optB86b-vdW predicts that the (11-20) surface of Sn2SSe (space group R-3m) (4.1 Å film) has an E_vac − E_CBM of 3.75 eV.

HSE06@PBE predicts that wurtzite ZnS (space group P63mc, hexagonal) has a calculated band gap Eg of 3.23 eV. Experiment gives ZnS (P63mc) a band gap of 3.91 eV (2H, 2 K, gap at Gamma).

HSE06@PBE predicts that GeSiO4 (space group C2221) has a calculated widest band gap in the vicinity of the Fermi level of 6.125 eV and a calculated energy of the lowest unoccupied state relative to the highest occupied state of 6.125 eV.

DFT (PBE) gives CoSi2 (space group I4/mmm, tetragonal) (under -1.2% of biaxial strain in the (001) plane) a cell parameter a of 3.743 Å and a unit-cell parameter c of 5.442 Å.

DFT (PBEsol) gives the (10-10) facet of W2Nb (space group P-3m1, trigonal) (15.6 Å film) a surface formation energy of 3.65 J m-2.

PET-MAD-S 1.6 (machine-learned potential) gives NbTa2N3 (space group P-62m, hexagonal) a mean atomic volume of 11.4 Å³ per atom.

HSE06@PBE gives a 2D slab of WSSe (space group R3m, rhombohedral) (3 layers) (remark: doubtful) an ionization potential of 3.72 eV.

HSE06 hybrid DFT gives the (001) facet of AlSc2N3 (space group Cmcm, orthorhombic) (8.7 Å film) an ionization potential of 4.13 eV.

DFT (PBE) predicts that mercury incorporated on the indium sublattice in InAgOSe (space group I212121, orthorhombic) (12.5% Hg) has a cell parameter a of 5.319 Å, a b of 6.072 Å, a unit-cell parameter c of 10.74 Å, an average bond length at the dopant site (2 nearest neighbors) of 2.346 Å and an atomic volume change ΔΩ/Ω0 of -0.198 %.

DFT (PBEsol) gives Zn2Hg4Se3Te3 (space group Pm, monoclinic) a mean nearest-neighbour (NN) distance of selenium for a coordination number of 4 of 2.614 Å.

mBJ predicts that a neutral antimony vacancy (site 3 of 6) in Al5GaSb6 (space group Pm, monoclinic) (24-atom cell) (remark: doubtful) has a M_tot per cell of 0.333 Bohr magnetons and a largest local magnetic moment (spin contribution) of 0.025 Bohr magnetons.

DFT-LDA predicts that a film, in (110) orientation, of ZrS (about 8 Å thick, with Te for the outermost S) has a N(E) within ~0.2 eV of EF of 0.872 states/eV per atom.

DFT (PBEsol) gives the (10-10) facet of WV2C3 (space group P-62c, hexagonal) (8.5 Å film) a mean nearest-neighbor separation of 2.029 Å, an extent of the slab's atomic coordinates along the surface normal of 6.915 Å and a shortest interatomic distance of 1.901 Å.

rev-vdW-DF2 gives the (100) facet of ThSb2 (space group P4/nmm, tetragonal) (10.9 Å film) (remark: doubtful: it includes the strain energy of another functional's geometry) a surface formation energy of 1.21 J m-2.

DFT (PBE) predicts that germanium incorporated on the boron sublattice in KBBF (Be2KBO3F2) (1 in 4) (remark: doubtful) has a largest local magnetic moment (spin contribution) of 0.323 Bohr magnetons.

r2SCAN meta-GGA gives the (010) facet of ordered CaSn0.5Ge0.5 (space group Amm2, orthorhombic) (4.6 Å film) a surface formation energy of 0.80 J m-2.

DFT (PBEsol) gives the (10-10) facet of ordered Sc0.5Al0.5N (space group R-3m, rhombohedral) (3.5 Å film) an ionization potential of 4.21 eV.

r2SCAN meta-GGA predicts that the (11-20) facet of AlBNSb (space group P3m1, trigonal) (3.4 Å film) has a surface formation energy of 0.22 J m-2.

MACE-MPA-0 (machine-learned potential) gives a neutral N vacancy (next to 1 Ge and 2 Si) in GeSiN2O (space group Cm) (30-atom cell, from the pure elements) an E_form of 3.53 eV.

DFT (PBEsol) predicts that the (11-20) facet of TaHf (space group R-3m, rhombohedral) (9.1 Å film) has a N(E) within ~0.2 eV of EF of 1.310 states/eV per atom.

DFT (PBE) gives the (110) surface of NbP (space group I41md) (7.0 Å film) (remark: doubtful: it includes the strain energy of another functional's geometry) a surface formation energy of 2.14 J m-2.

HSE06@PBE predicts that a 2D slab of ordered InSe0.5S0.5 (space group P-3m1, trigonal) (1 layer) has a calculated band gap Eg of 2.47 eV.

HSE06@PBE gives the (100) facet of Si2CN4 (space group Aea2, orthorhombic) (5.5 Å film) an E_vac − E_CBM of 2.32 eV.

DFT (PBEsol) predicts that cubic perovskite CdCsCl3 has a mean atomic volume of 28.3 Å³ per atom. In experiments on it, the volume is 28.12 Å³/atom (diffraction).